r2SCAN run on ZnPbSn₂S₂Se₂ (P2/m) finished: atomic volume = 24.8 Å³/atom
LDA run on WTi₅ (R32) finished: atomic volume = 15.9 Å³/atom
PET-OMat-S (machine-learned potential) run on MnCo2Ga3 (P4/mmm) finished: atomic volume = 12.5 Å³/atom
PET-MAD-S 1.6 (machine-learned potential) run on ScPd2Zn3 (P6/mmm) finished: atomic volume = 16.0 Å³/atom
LDA run on Na₂Ga₂S₃Se (C2) finished: atomic volume = 22.3 Å³/atom
rVV10 run on white P (P1̄), under 0.5 GPa finished: atomic volume = 25.0 Å³/atom; vs measured: P (P-1) at ambient pressure: volume 26.47 Å³/atom (158 K, diffraction)
HISS run on Ru₄NiPdAl₄ (Amm2) finished: atomic volume = 13.1 Å³/atom
r2SCAN run on TaP (I4₁md) finished: atomic volume = 15.7 Å³/atom
r2SCAN run on Mn₂Fe₂N (P4/mmm) finished: atomic volume = 11.7 Å³/atom
rev-vdW-DF2 run on KNi₂Se₂ (I4/mmm) finished: atomic volume = 19.7 Å³/atom; vs measured: volume 20.49 Å³/atom (diffraction)
LDA run on CdN₆ (C2) finished: atomic volume = 13.0 Å³/atom
LDA run on Ir₂B (P6₃/mmc) finished: atomic volume = 11.5 Å³/atom
PBEsol run on In₅GaAsPSb₄ (Cm) finished: atomic volume = 30.8 Å³/atom
rSCAN run on HgZn₃S₂Se₂ (Pmm2) finished: atomic volume = 22.6 Å³/atom
PET-OMAD-S (machine-learned potential) run on AlIn₃AsSb₃ (Pmm2) finished: atomic volume = 31.3 Å³/atom
PBEsol run on LiHfRhSi (F4̄3m) finished: atomic volume = 14.1 Å³/atom
HSE06+D3(BJ) run on RhPCl₂ (P3m1) finished: atomic volume = 19.1 Å³/atom
r2SCAN+SOC run on Zr₂AgAl (P4/mmm), uniaxial [110] strain of +1% finished: atomic volume = 19.4 Å³/atom
SevenNet-l3i5+D3(BJ) (machine-learned potential) run on LaSeCl (Pmmn) (remark: doubtful: it relaxed to a cell whose proportions differ from the given one's by over 8%) finished: atomic volume = 28.4 Å³/atom
optB86b-vdW run on SrAlSi (Cmcm) finished: atomic volume = 23.0 Å³/atom
rVV10 run on VF₅ (P4/n), under 1.5 GPa finished: atomic volume = 12.5 Å³/atom; vs measured: VF5 (Pnma) at ambient pressure: volume 14.16 Å³/atom (diffraction)
LDA run on LaAlO3 (P63/mmc) finished: atomic volume = 13.2 Å³/atom; vs measured: LaAlO3 (Pm-3m): volume 11.08 Å³/atom (diffraction)
r2SCAN+D3(BJ) run on Y₂H₂SeS₃ (Pm), uniaxial [010] strain of +1.5% finished: atomic volume = 22.1 Å³/atom
SevenNet-l3i5+D3(BJ) (machine-learned potential) run on NaSr₂AsO (P4/mmm) finished: atomic volume = 22.4 Å³/atom